First-principles data

Calculations on TiSi3O8 (space group #10) with rigid-ion Morse (force field) yield a bulk modulus of 287 GPa.

Calculations on SnV3Nb3Ge (space group #25) with PET-OMat-S (machine-learned potential) yield a bulk modulus of 147 GPa.

Calculations on Bi4Se3Te3 (space group #10) with PET-OMAD-S+D3(BJ) (machine-learned potential) yield a bulk modulus of 44 GPa.

With DFT (PBEsol), we obtain for PbMgLi2 (space group #225) (at the lattice parameters of Li2CdPb) a bulk modulus of 33 GPa.

With PET-OMat-S (machine-learned potential), we obtain for Li2Ba (space group #191) a bulk modulus of 9 GPa.

Calculations on Pb4AgSe4S4 (space group #160) with PET-OMAD-S (machine-learned potential) yield a bulk modulus of 33 GPa.

With Stillinger-Weber (force field), we obtain for Cd3HgS2Se2 (space group #156) a bulk modulus of 58 GPa.

Calculations on Ga2PAs (space group #115) (at the lattice parameters of Al2PAs) with GFN1-xTB (tight binding) yield a bulk modulus of 92 GPa.

Calculations on Rh2O3(II)-type alumina with DFT (PBEsol) yield a bulk modulus of 242 GPa. Experiment gives Al2O3 (phase not stated) a bulk modulus of 250 GPa.

Calculations on alpha-germanium telluride with DFT (LDA) yield a bulk modulus of 48 GPa. When it is measured, the bulk modulus is 38.7 GPa (rhombohedral, ceramic, 300 K, derived from ultrasonic sound velocities).

Calculations on CdGa2Se4 (cadmium gallium selenide) (space group #82) (at the lattice parameters of CdGa2S4) with DFT (PBEsol) yield a bulk modulus of 70 GPa. In experiments on unstrained CdGa2Se4 (I-4), the bulk modulus is 41.5 GPa (experimental value quoted from Grzechnik et al.).

With PET-OMat-S (machine-learned potential), we obtain for CrTiCN (space group #160) (remark: not the ground state) a bulk modulus of 217 GPa.

With rigid-ion Morse (force field), we obtain for Ti3CaBa2O9 (space group #164) a bulk modulus of 166 GPa.

Calculations on Sn5C3 (space group #215) with DFT (LDA) yield a bulk modulus of 98 GPa.

Calculations on AlSc3O6 (space group R3) with MACE-MPA-0 (machine-learned potential) yield a bulk modulus of 178 GPa.

With revPBE+D3(BJ), we obtain for ZnGeN2 (space group P3m1) (on the lattice of ZnSiN2) a bulk modulus of 254 GPa.

With PBE+D3(BJ), we obtain for PdRu3 (space group Pm-3m) a bulk modulus of 296 GPa.

With rVV10, we obtain for cubic diamond (carbon) a bulk modulus of 423 GPa. Measurements on it find a bulk modulus of 443 GPa (diamond).

Calculations on ZnO (zinc oxide) (space group #216) with PBE+D3(BJ) yield a bulk modulus of 136 GPa. In experiments on ZnO (P63mc), the bulk modulus is 143 GPa.

With PET-MAD-S 1.6 (machine-learned potential), we obtain for Sn4Ge3C (space group #215) a bulk modulus of 65 GPa.

Calculations on NbCrCN (space group #123) with MACE-MPA-0 (machine-learned potential) (remark: not the ground state) yield a bulk modulus of 210 GPa.

With GFN1-xTB (tight binding), we obtain for Al2In5N7 (space group #5) a bulk modulus of 81 GPa.

With Stillinger-Weber (force field), we obtain for Hg2CdSe3 (space group #156) a bulk modulus of 52 GPa.

With PET-OMat-S (machine-learned potential), we obtain for Sc3InN4 (space group #123) a bulk modulus of 182 GPa.

Calculations on Sc3GaN4 (space group P4/mmm) with DFT (PBE) yield a bulk modulus of 195 GPa.

Calculations on SnSiN2O (space group #9) with DFT (PBE) yield a bulk modulus of 74 GPa.

With optB88-vdW, we obtain for TaAs (tantalum arsenide) (space group #225) a bulk modulus of 151 GPa.

Calculations on Ti4S2Se3Te3 (space group #156) with rVV10 yield a bulk modulus of 37 GPa.

With MACE-MPA-0 (machine-learned potential), we obtain for HgZn3S2Se2 (space group P3m1) a bulk modulus of 57 GPa.

With DFT (PBEsol), we obtain for rock salt cerium monoxide a bulk modulus of 168 GPa.

Calculations on YP (yttrium phosphide) (space group #225) with DFT (LDA) yield a bulk modulus of 100 GPa.

With PET-MAD-S 1.6 (machine-learned potential), we obtain for SnSi5 (space group P3m1) a bulk modulus of 76 GPa.